{"compound": "Hf3ZrN4", "space_group": "Pm-3m", "method": "LDA", "electronic density of states near the Fermi level (within about 0.2 eV) [states/eV per atom]": 0.310}
{"compound": "tetragonal LiTl3Ga3Bi", "space_group": "P4mm", "method": "r2SCAN", "remark": "doubtful", "electronic density of states near the Fermi level (within about 0.2 eV) [states/eV per atom]": 0.232}
{"compound": "Ta2W3", "space_group": "Fmmm", "method": "r2SCAN", "electronic density of states near the Fermi level (within about 0.2 eV) [states/eV per atom]": 0.559}
{"compound": "orthorhombic MoRu3", "space_group": "Imm2", "system": "+1.5% [001] uniaxial strain", "method": "LAK", "electronic density of states near the Fermi level (within about 0.2 eV) [states/eV per atom]": 0.812, "average Fermi velocity [10⁵ m/s]": 5.087}
{"compound": "beta-Co", "method": "PBEsol", "electronic density of states near the Fermi level (within about 0.2 eV) [states/eV per atom]": 1.120, "average Fermi velocity [10⁵ m/s]": 3.883, "spin polarization near the Fermi level [%]": -73.27, "G_H [GPa]": 118.2, "isotropic Young's modulus in the Voigt–Reuss–Hill (VRH) scheme [GPa]": 304.5, "C11 [GPa]": 334.3, "experiment": "Young's modulus 199.7 GPa (β (fcc), 298 K), C11 225 GPa (298 K); Co (P63/mmc): shear modulus 80 GPa (298 K)"}
{"compound": "rhombohedral MgFeO2", "space_group": "R-3m", "system": "+3% [1-100] uniaxial strain", "method": "PBE", "electronic density of states near the Fermi level (within about 0.2 eV) [states/eV per atom]": 0.453, "average Fermi velocity [10⁵ m/s]": 1.968, "spin polarization near the Fermi level [%]": -100, "maximum site-projected spin moment [μB]": 3.499, "total energy per atom referenced to zero strain [meV/atom]": 5.345, "σ (uniaxial, tension positive) [GPa]": 6.089}
{"compound": "VMo3N4", "space_group": "P-3m1", "system": "+2% biaxial strain in the (0001) plane, other dimensions held", "method": "PBEsol", "electronic density of states near the Fermi level (within about 0.2 eV) [states/eV per atom]": 0.445, "total energy per atom referenced to zero strain [meV/atom]": 18.50, "⟨σ_∥⟩ (tension positive) [GPa]": 15.23}
{"compound": "W4MoN5", "space_group": "P-6m2", "method": "PBEsol", "remark": "doubtful", "electronic density of states near the Fermi level (within about 0.2 eV) [states/eV per atom]": 0.556}